Calculated properties

r2SCAN+rVV10 gives V4MoMn5(101) (P4/mmm) (11.2 Å slab) a work function Φ of 4.01 eV.

DFT (PBEsol) predicts that vanadium incorporated on the Sn sublattice in Sr2SnO4 (P42/ncm) (1-in-4 replacement) has a computed max. energy gap near EF of 2.006 eV and a computed energy of the lowest unoccupied state relative to the highest occupied state of 0.104 eV. In experiments on undoped Sr2SnO4 (Cmce), the optical gap is 4.6 eV (roughly, at an unstated temperature, by optical absorption).

rev-vdW-DF2 gives a free-standing 2D crystal of NbTeSeI2 (C2/m) (2-layer slab) an IP of 4.93 eV.

PBEsol+DMFT gives a neutral interstitial N atom in Ca2MnPt4Ga3 (P-4m2) (supercell of 30 atoms) a long-time d-shell moment in the paramagnet (maximum over sites) of 3.789 μ_B and a largest instantaneous d-electron local moment of 3.902 μ_B.

DFT-LDA predicts that trigonal Na3InCl6(0001) (18.5 Å slab) has an IP of 8.37 eV.

SevenNet-0 (machine-learned potential) gives a neutral K vacancy (site 1 of 2) in K2YBiS4 (P2/m) (32-atom cell, from the pure elements) an E_form of 2.25 eV.

r2SCAN meta-GGA gives CoCu2 (I4/mmm) a total magnetic moment per atom of 0.58 Bohr magnetons per atom.

HSE06 hybrid DFT gives Nb incorporated on the Ti sublattice in TiNi2Cu (Pmmn) (1-in-8 replacement) a DOS within ~0.4 eV of EF of 0.355 states/eV per atom.

r2SCAN+rVV10 predicts that PdSn(10-10) (P63/mmc) (10.6 Å slab) has a DOS within ~0.2 eV of EF of 0.464 states/eV per atom.

HSE06 hybrid DFT predicts that Zn2Cd2SSe2Te (Amm2) (remark: doubtful: it includes the strain energy of another functional's geometry) has an enthalpy of mixing ΔH_mix from the Amm2 end members Cd4SSe2Te and Zn4SSe2Te of 14.78 meV/atom.

PET-OMat-S (machine-learned potential) predicts that TaMnRuGa (F-43m) (remark: without LO-TO splitting) has a highest-frequency Γ mode without LO–TO splitting of 230 cm⁻¹.

SevenNet-l3i5 (machine-learned potential) gives Sc3CuZnCd2Si2 (Amm2) a bulk modulus of 93 GPa.

DFT-LDA predicts that Ru4Ir(10-11) (R-3m) (4.6 Å slab) (remark: doubtful: it includes the strain energy of another functional's geometry) has a surface energy σ of 3.54 J/m^2.

r2SCAN+D3(BJ) predicts that Si incorporated on the S sublattice in tetradymite (Bi2Te2S) (14.3% Si substitution) has a cell length a of 4.249 angstrom, a c lattice constant of 30.26 angstrom, an average distance from the dopant site to its 6 nearest neighbors of 2.940 angstrom and a lattice volume change on a per-atom basis of -0.881 %.

HSE06 hybrid DFT gives MnFe2Ni(11-20) (P3m1) (6.1 Å slab) (remark: doubtful: the cells may differ in a second way, such as a distortion that only some of them made, so their differences needn't come from the stated change) a work function Φ of 3.51 eV.

r2SCAN+rVV10 predicts that W substituting for Ni (site 1 of 2) in BaNi4O8 (R-3m) (6.25% W) (remark: doubtful: the average over energy may be far from the value at the Fermi level itself, and can even change the other way) has a DOS within ~0.4 eV of EF of 0.242 states/eV per atom and a near-EF spin polarization of 73.01 %.

BEEF-vdW predicts that La2Au4Ga3Sb (P-4m2) has a DOS within ~0.4 eV of EF of 0.522 states/eV per atom.

HSE06 hybrid DFT gives MgVO3 (Cmcm) a computed energy of the lowest unoccupied state relative to the highest occupied state of 4.028 eV and a largest local spin magnetic moment μ_spin of 1.025 μ_B.

HSE06 hybrid DFT gives Pd6CuZn2(100) (Fmmm) (6.0 Å slab) (remark: doubtful: it includes the strain energy of another functional's geometry) a surface energy σ of 1.42 J/m^2.

DFT-LDA gives a neutral Al-on-Cu antisite defect in Cu3Al (P63/mmc) (Al-rich limit, 24-atom supercell) (remark: doubtful: it includes the strain energy of another functional's geometry) an E_form of -0.55 eV.

DFT (PBEsol) predicts that YCoSb2(101) (P4/nmm) (7.8 Å slab) has a work function Φ of 4.33 eV.

r2SCAN meta-GGA gives AgAlSeS (I212121) a formation energy from the elements of -0.83 eV atom⁻¹.

MS2 predicts that beta-Ti3Au (Pm-3n) has a DOS within ~0.4 eV of EF of 1.025 states/eV per atom.

r2SCAN+SOC gives Al incorporated on the Nb sublattice (5-fold site) in gamma-Nb4N3 (1-in-20 replacement) (remark: doubtful: it includes the strain energy of another functional's geometry) a substitutional energy of 0.78 eV.